DFT results

formula & symmetry & system & method & remark & result & experimental value \\
\hline
Sc8CoIr & P-1 & - & r2SCAN+rVV10 & - & volume 21 Å³ per atom & - \\
Hg$_2$MgSe$_2$Te & Imm2 & - & r²SCAN & - & hole mass (harmonic mean over directions) 0.134 m_e & - \\
AlTi$_2$HfB & P4/mmm & - & LDA & - & lowest optical phonon at the zone centre (negative if imaginary) 158.4 cm⁻¹ & - \\
ZrHf$_3$N$_3$ & R3m & - & optB86b-vdW & - & density of states within about 0.2 eV of the Fermi level 0.626 states/eV per atom & - \\
CuAl & Pm-3m & +2.4% biaxial strain in the (001) plane, other dimensions held & GGA-PBEsol & - & lowest optical phonon at the zone centre (negative if imaginary) 223.9 cm⁻¹ & - \\
In$_3$AuCo & P3m1 & - & GGA-PBEsol & without LO-TO splitting & highest zone-center phonon frequency 187 cm⁻¹ & - \\
Cu$_2$RuTa & I4/mmm & - & GGA-PBEsol & without LO-TO splitting & highest zone-center phonon frequency 239 cm⁻¹ & - \\
tetragonal yttrium niobate & - & - & GGA-PBEsol & - & calculated smallest direct gap 4.032 eV & YNbO4 (C2/c): optical gap = 4.4 eV (at an unstated temperature, from Tauc plots of transmittance, on a single crystal) \\
YSc2GaN4 & Pmm2 & - & r2SCAN+rVV10 & - & calculated smallest direct gap 2.977 eV & - \\
BiCa$_2$NaO & P4/mmm & - & PET-OMAD-S+D3(BJ) (machine-learned potential) & - & elastic constant C44 47.38 GPa; Poisson's ratio (Hill average) 0.183; longitudinal speed of sound in a polycrystal 4.724 km/s; transverse speed of sound in a polycrystal 2.943 km/s; elastic Debye temperature 354.0 K & - \\
SiO2 & Cc & +0.8% biaxial strain in the (010) plane & BKS (force field) & doubtful: it relaxed to a cell whose proportions differ from the given one's by over 8% & mean in-plane stress, positive in tension 1.221 GPa & - \\
Sc2PbSb & R-3m & - & LDA & - & volume 24 Å³ per atom & - \\
AlSc$_2$Na$_3$Sb$_3$H$_3$ & R3 & - & HISS+SOC & - & calculated smallest direct gap 1.369 eV; hole mass (harmonic mean over directions) 0.756 m_e & - \\
SnCu$_3$Rh$_6$Si$_2$ & Immm & - & PET-OMat-S (machine-learned potential) & - & bulk modulus 202 GPa & - \\
Hg$_3$STe$_2$ & Imm2 & - & HSE & - & volume 32 Å³ per atom & - \\
AlGaSSe$_2$ & Cc & (001) biaxial strain, ε$_∥$ = -4.5%, ε$_⊥$ = 0 & GGA-PBEsol & without LO-TO splitting & highest zone-center phonon frequency 489 cm⁻¹ & - \\